{"compound": "Lu3O4F", "space_group": "Cmc21", "method": "r2SCAN", "volume [Å³ per atom]": 14.2}
{"compound": "hexagonal YCu2", "space_group": "P6/mmm", "method": "PBE", "volume [Å³ per atom]": 18.6, "experiment": "YCu2 (Imma): volume 18.07 Å³/atom (diffraction)"}
{"compound": "hexagonal CsBaAg4", "space_group": "P6/mmm", "system": "treated as non-magnetic", "method": "r2SCAN", "volume [Å³ per atom]": 32.8}
{"compound": "Li4Rh8Sn3", "space_group": "Pm-3m", "method": "r2SCAN", "volume [Å³ per atom]": 14.8}
{"compound": "BaH(NH2)", "space_group": "P21/m", "method": "r2SCAN", "volume [Å³ per atom]": 12.6}
{"compound": "Cs2LiCl3", "space_group": "Cmcm", "method": "r2SCAN+rVV10", "volume [Å³ per atom]": 30.6}
{"compound": "cubic KTlGe2I6", "space_group": "Fm-3m", "method": "r2SCAN", "volume [Å³ per atom]": 40.4}
{"compound": "orthorhombic K2Mn3S4", "space_group": "Pccm", "method": "r2SCAN+rVV10", "volume [Å³ per atom]": 23.6}